First-principles data

r²SCAN run on orthorhombic CaNbO2N (calcium niobium oxynitride) (Pmc21) finished: r2SCAN E_g w/o SOC = 2.07 eV [experiment: CaNbO2N (alloy, Pnma): band gap = 2.16 eV (diffuse reflectance)]
r2SCAN+rVV10 run on monoclinic KSbI4 (C2/m) finished: density-of-states mass m_d* for holes = 1.7 m_0, effective density of states in the valence band at 300 K = 5.3e+19 cm^-3, energy offset between the first and second valence bands = 0.28 eV
r²SCAN run on monoclinic Cu2Ni5Fe5 (C2/m) finished: cell volume per atom = 11.3 Å³ per atom
r²SCAN run on MgZrS3 (P21/m) finished: shear elastic modulus = 28.1 GPa, E-modulus = 71.5 GPa, Poisson's ratio ν = 0.27, mass per unit volume = 3.27 g/cm^3, K = 50.1 GPa, elastic anisotropy index Aᵁ = 1.1
r2SCAN+rVV10 run on rhombohedral Bi2Te2S (R3m) finished: electron DOS mass m_de = 0.62 m_0, N_c at 300 K = 1.2e+19 cm^-3, energy of the next conduction band above the lowest one = 0.34 eV, hole effective mass = 0.58 m_0, density-of-states mass m_d* for holes = 1.6 m_0, effective density of states in the valence band at 300 K = 5.1e+19 cm^-3
r2SCAN+rVV10 run on Pt2SnBi2 (P21/m), 119Sn Mössbauer spectrum finished: isomer shift at Sn nuclei (CaSnO3 or SnO2 standard) = 1.99 mm/s, Sn Mössbauer ΔE_Q = -1.24 mm/s, principal component of the electric field gradient at the tin site = 14.8 ×10²¹ V/m², Sn quadrupolar asymmetry parameter η_Q = 0.16
r²SCAN run on Ti2FeGa3 (P63/mmc) finished: principal component of the electric field gradient at the titanium site = -0.20 ×10²¹ V/m², Ti quadrupolar asymmetry parameter η_Q = 0.77, absolute value of eQV_zz/h at the titanium nucleus = 1.17 MHz, highest Ti NQR frequency = 0.235 MHz, principal component of the electric field gradient at the iron site = -1.01 ×10²¹ V/m², Fe quadrupolar asymmetry parameter η_Q = 0.49
r2SCAN+rVV10 run on monoclinic C6H18Cl4N2Pt (P21/c) finished: ΔH_f = -0.37 eV/atom
HSE06 run on rhombohedral Ce3NaCs4Te8 (R-3m) finished: size of the largest magnetic moment inside any cerium atomic sphere = 1.01 Bohr magnetons, size of the largest magnetic moment inside any tellurium atomic sphere = 0.21 Bohr magnetons
r2SCAN+U run on monoclinic SrFe2P2O8 (P21/c) finished: elastic stiffness C44 = 37.7 GPa, elastic stiffness C55 = 46.3 GPa, elastic stiffness C66 = 47.0 GPa, elastic stiffness C15 = -9.2 GPa, elastic stiffness C25 = 6.9 GPa, elastic stiffness C35 = 10.2 GPa
r²SCAN run on monoclinic CuNi8Fe2 (C2/m) finished: net spin moment = 1.03 μ_B/atom
r2SCAN+rVV10 shifted to the HSE06 gap run on triclinic PdRb4As2S8 (P-1) finished: zero-frequency electronic refractive index = 2.09, optical dielectric constant = 4.38, n at 589 nm = 2.19, birefringence Δn at long wavelengths = 0.201, birefringence value (Δn) at λ = 589 nm = 0.245, Abbe no. = 13
r²SCAN run on tetragonal Mo2VTi (P4/mmm) finished: imaginary dielectric function ε_2 (interband only) at 0.5 eV = 77, imaginary dielectric function ε_2 (interband only) at 0.75 eV = 47, imaginary dielectric function ε_2 (interband only) at 1 eV = 27, imaginary dielectric function ε_2 (interband only) at 1.25 eV = 24, imaginary dielectric function ε_2 (interband only) at 1.5 eV = 25, imaginary dielectric function ε_2 (interband only) at 2 eV = 24
r²SCAN run on rhombohedral BaP2TeO8 (R32) finished: electron effective mass = 3.80 m_0
r²SCAN run on monoclinic TiRhMnS4 (Cm) finished: net spin moment = 0.57 μ_B/atom
r²SCAN run on orthorhombic SnCu2Sr2 (Immm) finished: C_abs/V of a small sphere in water (400–700 nm) = 23 μm²/μm³, C_abs/V of a small sphere in water (700–1350 nm) = 4.2 μm²/μm³